Computed values

DFT-LDA run on ZnMgLa2N (P4/mmm), external pressure of 3 GPa finished: mean atomic volume = 20 A^3/atom
HSE06 hybrid DFT run on Mg2ZnAs2 (P3m1), -1.5% biaxial strain in the (0001) plane finished: calculated electronic band gap = 1.2 eV
r2SCAN meta-GGA run on Nb2TiN3 (Cm) finished: near-Fermi-level density of states (DOS, window half-width ≈ 0.2 eV) = 0.529 states/eV per atom, unscreened plasma energy averaged over polarisation directions = 3.158 eV, mean ρ0 × λ over crystal directions = 14.76 10⁻¹⁶ Ω m²
DFT (PBEsol) run on InNi6Ta (P-6m2) finished: mean atomic volume = 12 A^3/atom
HSE06 hybrid DFT run on In2CuAsSe2 (I-4m2) finished: mean atomic volume = 26 A^3/atom
HSE06 hybrid DFT run on VTiTaN3 (P-6) (remark: doubtful: it includes the strain energy of another functional's geometry) finished: heat of formation = -1.3 eV/atom
r2SCAN meta-GGA run on LiRbI2 (Cmcm) (remark: doubtful) finished: hole effective mass mh* harmonically averaged over directions = 0.980 mₑ
DFT (PBEsol) run on Zr2PdN (R3m), on the lattice of Ti2PdN finished: calculated electronic band gap = 0.0 eV
DFT-LDA run on YIn2Sc3N6 (P2/m) finished: calculated minimum vertical band gap = 0.684 eV
HISS run on AgPdZr (I4mm) finished: mean atomic volume = 18 A^3/atom
DFT (PBEsol) run on KRbO2 (C2/c), under uniaxial strain of +1.5% in the [001] direction finished: E(ε) − E(0) = 0.449 meV atom⁻¹, tension-positive uniaxial stress = 0.484 GPa
DFT-LDA run on FeRbS2 (C2/c) finished: highest spin moment of any atom = 2.859 μB [expt.: ordered moment 1.8 μB (powder, for Fe, neutron diffraction)]
DFT (PBEsol) run on InScN2 (R-3m), +1.6% (0001) biaxial strain finished: mean atomic volume = 12 A^3/atom
HSE06 hybrid DFT run on Ca2AuN (R3m) (remark: doubtful: the result may have an error that comes from the set-up or the analysis) finished: calculated electronic band gap = 1.0 eV
HSE06 hybrid DFT run on YAu5 (P4/mmm) finished: near-Fermi-level density of states (DOS, window half-width ≈ 0.2 eV) = 0.282 states/eV per atom
PET-MAD-S 1.6+D3(BJ) (machine-learned potential) run on HHgCl3 (P-1), external pressure of 1.5 GPa finished: mean atomic volume = 22 A^3/atom
HSE06 hybrid DFT run on Ga2AlPAs2 (P3m1) finished: calculated electronic band gap = 2.0 eV
HISS run on CrNb5 (Cmmm) finished: calculated electronic band gap = 0.0 eV
r2SCAN meta-GGA run on Cu2LiKBr4 (I222), under uniaxial strain of -1% in the [010] direction finished: E(ε) − E(0) = 0.130 meV atom⁻¹, tension-positive uniaxial stress = -0.151 GPa
HSE06 hybrid DFT run on Al3PAs2 (I4/mmm) (remark: doubtful: it includes the strain energy of another functional's geometry) finished: heat of formation = -0.3 eV/atom
DFT-LDA run on TiN (P-62m), cell parameters taken from TiO finished: near-Fermi-level density of states (DOS, window half-width ≈ 0.2 eV) = 0.815 states/eV per atom
HSE06 hybrid DFT run on GaYOSe2 (P4/nmm) finished: mean atomic volume = 19 A^3/atom
TPSS run on AlBAs2 (R3m), +2% (0001) biaxial strain finished: mean atomic volume = 19 A^3/atom
PBEsol+U run on V2Ni3O8 (Cmce) finished: total magnetic moment per atom = 0.5 μB per atom
DFT (PBEsol) run on Zn2HgMgSe4 (R3m) finished: electron effective mass = 0.06 mₑ
r²SCAN+rVV10 run on SnGe3O4 (P1), +2.25% (001) biaxial strain finished: lowest optical-branch frequency at the BZ center (negative for an imaginary mode) = 92.04 1/cm
DFT (PBEsol) run on Al2RuW (I4/mmm) finished: ΘD (elastic) = 347.0 K
DFT (PBEsol) run on AlGaSrSe4 (P4/nbm) finished: K0 = 34 GPa
r2SCAN meta-GGA run on Hf3SiO8 (I-42m) finished: static dielectric constant κ = 20
r²SCAN+rVV10 run on MgCd5S6 (Cm), -3.6% biaxial strain in the (010) plane, other dimensions held finished: E(ε) − E(0) = 29.41 meV atom⁻¹, average in-plane stress (σxx + σyy)/2 (tensile > 0) = -5.686 GPa
vdW-DF-cx run on Ti2N (P-3m1) finished: calculated electronic band gap = 0.0 eV
r2SCAN meta-GGA run on BaMoPO6 (P312) (remark: not the ground state; without LO-TO splitting) finished: maximum zone-center phonon frequency (no LO-TO splitting) = 790 1/cm